DFT results

Calculations on MoVS4 (space group P-6m2) (+2% biaxial strain in the (0001) plane) with PBE+D3(BJ) yield a volume of 17 Å³/atom.

With PBE, we obtain for rutile GeO2 (space group P42/mnm) a volume of 10 Å³/atom. Experiment gives it a volume of 9.26 Å³/atom (diffraction).

Calculations on Co2RhNiP2 (space group P-62m) with CHGNet 0.3.0 (machine-learned potential) yield a volume of 12 Å³/atom.

Calculations on ScInS2Se (space group P2/m) with PBEsol yield a volume of 22 Å³/atom.

Calculations on HfZr4AlN6 (space group Pm) with PBEsol yield a volume of 11 Å³/atom.

With PBE, we obtain for 4H-Ge (at 8 GPa) a volume of 22 Å³/atom. Experimentally, Ge (Fd-3m) at ambient pressure has a volume of 22.63 Å³/atom (diffraction).

Calculations on Zn3PbTe4 (space group P63mc) with PBEsol yield a volume of 32 Å³/atom.

Calculations on ordered PbHf0.5Zr0.5O3 (space group P4/mmm) with SevenNet-0 (machine-learned potential) yield a volume of 15 Å³/atom.

With PBE, we obtain for ordered Ga0.875Al0.125As (space group Cm) (-2% biaxial strain in the (100) plane) a volume of 23 Å³/atom.

With PET-OMAD-S (machine-learned potential), we obtain for ordered PbZr0.6Ti0.4O3 (space group Cm) (+1% uniaxial strain along [100]) a volume of 14 Å³/atom.

With GFN1-xTB (tight binding), we obtain for In4GaAlN6 (space group Cm) (-3.6% uniaxial strain along [100]) a volume of 15 Å³/atom.

Calculations on Ni2AlFe (space group P4/mmm) (+1.5% uniaxial strain along [001]) with PBE yield a volume of 12 Å³/atom.

With PBEsol, we obtain for α-PbO2-type SnO2 (space group Pbcn) a volume of 12 Å³/atom. When SnO2 (P42/mnm) is measured, the volume is 11.92 Å³/atom (diffraction).

Calculations on A-type Y2O3 (+3% biaxial strain in the (11-20) plane) with PBEsol yield a volume of 14 Å³/atom. Measurements on unstrained Y2O3 (Ia-3) find a volume of 15.07 Å³/atom (298 K, diffraction).

With r2SCAN, we obtain for Pd3Ni4Ge4Si (space group I4mm) a volume of 14 Å³/atom.

With PBEsol, we obtain for NbCo2Pt (space group P4/mmm) (+2% uniaxial strain along [110]) a volume of 13 Å³/atom.